Volume: theory against experiment

BaY2Si2O7F2 (P-1): calculated: r²SCAN 13.36 Å³/atom; r²SCAN+rVV10 13.16 Å³/atom | expt.: 13.37 Å³/atom (293 K, diffraction)
Au5Sn (R32): calculated: GGA-PBE 18.9 Å³/atom; HSE12 18.37 Å³/atom; MACE-MPA-0 (machine-learned potential) 19.01 Å³/atom; PET-MAD-S 1.6 (machine-learned potential) 18.62 Å³/atom; r²SCAN 18.39 Å³/atom; GGA-PBEsol 17.88 Å³/atom; LDA 17.59 Å³/atom; HSE 18.41 Å³/atom | expt.: 17.88 Å³/atom (diffraction)
Li2Pd3B (P4332): calculated: LDA 12.31 Å³/atom; HSE 12.93 Å³/atom; rVV10 13.44 Å³/atom; GGA-PBEsol 12.7 Å³/atom; r²SCAN 12.95 Å³/atom; BEEF-vdW 13.49 Å³/atom; optB88-vdW 13.18 Å³/atom; GGA-PBE 13.21 Å³/atom | expt.: 12.83 Å³/atom (diffraction)
Ca4TiN4 (P-1): calculated: r²SCAN+rVV10 15.53 Å³/atom; GGA-PBE 15.91 Å³/atom; HSEsol 15.26 Å³/atom; HSE 15.64 Å³/atom; r²SCANh 15.61 Å³/atom; r²SCAN 15.67 Å³/atom; PET-OMat-S (machine-learned potential) 15.96 Å³/atom; GGA-PBEsol 15.35 Å³/atom | expt.: 15.77 Å³/atom (diffraction)
rock-salt PbTe: calculated: r²SCAN+rVV10 34.19 Å³/atom; GGA-PBEsol 33.42 Å³/atom; r²SCAN-L 35.23 Å³/atom; GGA-PBE 35.41 Å³/atom; CHGNet 0.3.0 (machine-learned potential) 35.52 Å³/atom; PBE0 34.57 Å³/atom; BLYP 38.21 Å³/atom; r²SCAN 34.87 Å³/atom | expt.: 33.90 Å³/atom (diffraction); 33.60 Å³/atom (diffraction); 33.36 Å³/atom (120 K, diffraction)
NpFe2 (Fd-3m): calculated: MACE-MPA-0 (machine-learned potential) 15.28 Å³/atom; GGA-PBEsol 13.11 Å³/atom; PET-OMat-S (machine-learned potential) 13.58 Å³/atom | expt.: 15.19 Å³/atom (diffraction)
scheelite-type KTcO4 (I41/a): calculated: GGA-PBE 18.27 Å³/atom; LDA 15.25 Å³/atom; HSE 17.69 Å³/atom; PET-OMat-S (machine-learned potential) 18.07 Å³/atom; MACE-MPA-0 (machine-learned potential) 18.81 Å³/atom; GGA-PBEsol 16.78 Å³/atom; SevenNet-l3i5 (machine-learned potential) 18.33 Å³/atom; r²SCAN 16.83 Å³/atom | expt.: 16.99 Å³/atom (diffraction)
C4H14Cl2NO8Sm (P21): calculated: r²SCAN+rVV10 10.12 Å³/atom | expt.: 10.70 Å³/atom (293 K, diffraction)
TeO2 (P212121): calculated: MACE-MPA-0 (machine-learned potential) 16.98 Å³/atom; SevenNet-l3i5 (machine-learned potential) 16.75 Å³/atom; rev-vdW-DF2 15.01 Å³/atom; GGA-PBEsol 14.93 Å³/atom; r²SCAN+rVV10 15.14 Å³/atom; r²SCAN 15.67 Å³/atom; SevenNet-0 (machine-learned potential) 16.93 Å³/atom; LDA 13.94 Å³/atom | expt.: 15.23 Å³/atom (diffraction)
K2PbNi(NO2)6 (Fm-3): calculated: r²SCAN+U 13.4 Å³/atom | expt.: 13.45 Å³/atom (diffraction)
GdAgGe (P-62m): calculated: vdW-DF2 23.71 Å³/atom; HSE 21.28 Å³/atom; PBE0 21.26 Å³/atom; optB88-vdW 21.33 Å³/atom; BEEF-vdW 21.99 Å³/atom; GGA-PBE 21.46 Å³/atom; rev-vdW-DF2 20.98 Å³/atom; r²SCAN 21.1 Å³/atom | expt.: 20.92 Å³/atom (diffraction)
KBiS2 (R-3m): calculated: PW91 27.76 Å³/atom; PET-MAD-S 1.6 (machine-learned potential) 27.4 Å³/atom; GGA-PBE 27.88 Å³/atom; MACE-MPA-0+D3(BJ) (machine-learned potential) 26.63 Å³/atom; revPBE 28.95 Å³/atom; LDA 25.73 Å³/atom; r²SCAN 27.28 Å³/atom; GGA-PBEsol 26.59 Å³/atom | expt.: 27.18 Å³/atom (293 K, diffraction)